As measured, unstrained SiO2 (P3221) has a volume of 12.54 Å³/atom (diffraction). At the PET-OMAD-S (machine-learned potential) level, SiO2 (space group P21/c) (-1.6% biaxial strain in the (001) plane) shows a volume of 14.6 Å^3/atom.
According to PET-MAD-S 1.6+D3(BJ) (machine-learned potential), HfTiSn2C4 (space group P3m1) has a ΔE_f of 0.20 eV/atom.
As measured, TiAu (Pm-3m) has a volume of 17.23 Å³/atom (diffraction). At the DFT (LDA) level, B11 TiAu (space group P4/nmm) shows a volume of 16.0 Å^3/atom.
At the DFT-PBEsol level, Pb5CdSe3Te3 (space group P3m1) (remark: without LO-TO splitting) shows a highest Γ-point phonon frequency of 139 cm^-1.
According to HSE12s, HfTaWMo (space group Pm) (same cell size and shape as TiTaWMo) has a computed bandgap of 0.00 eV.
According to DFT-HSE06, Ba2GeS4 (space group P2_1/m) (remark: without LO-TO splitting) has a highest Γ-point phonon frequency of 412 cm^-1.
According to DFT-PBEsol, Ti2CuAl3 (space group P3m1) has a volume of 15.5 Å^3/atom.
According to OFR2, Sc2PdAl6 (space group P-3m1) has a computed bandgap of 0.00 eV.
At the r2SCAN+D3(BJ) level, Te4SbAs3I4 (space group Cm) shows a hole effective mass (harmonic mean over directions) of 0.852 m₀, a highest Γ-point phonon frequency of the simulation cell of 208.0 cm^-1 and a TeAsI–TeSbI mixing energy (P21/m endmembers as reference) of 2.810 meV/atom.
At the DFT-r2SCAN level, Sr2Bi2O7 (space group Imma) (-2.4% uniaxial strain along [001]) (remark: without LO-TO splitting) shows a highest Γ-point phonon frequency of 682 cm^-1.
According to DFT-r2SCAN, WAl3 (space group Pm-3m) (same cell size and shape as TiAl3) has an average nearest-neighbor distance of 2.797 Å and an avg. NN distance at the W site (12 neighbors) of 2.797 Å.
At the MS2 level, Rh2CuAl (space group P4/mmm) shows a DOS near E_F (about ±0.2 eV) of 0.950 states/eV per atom and an average Fermi velocity of 2.946 10⁵ m/s.